Computed values

With PBEsol+SOC, we obtain for La<sub>2</sub>ScGaC in P4/mmm a computed bandgap energy of 0.00 eV.
With r2SCAN, we obtain for delafossite silver aluminate in R-3m a computed bandgap energy of 1.86 eV. Experiment gives AgAlO2 (R-3m) a band gap of 3.2 eV (3-layer polytype, powder, diffuse reflectance).
With DD-RSH-CAM, we obtain for SiGeS<sub>4</sub> in P-3m1 (superlattice, 1/1 stacking) a computed bandgap energy of 1.86 eV.
With LDA, we obtain for Ag<sub>2</sub>SiSSe<sub>2</sub> in Cmc2<sub>1</sub> a computed bandgap energy of 0.56 eV.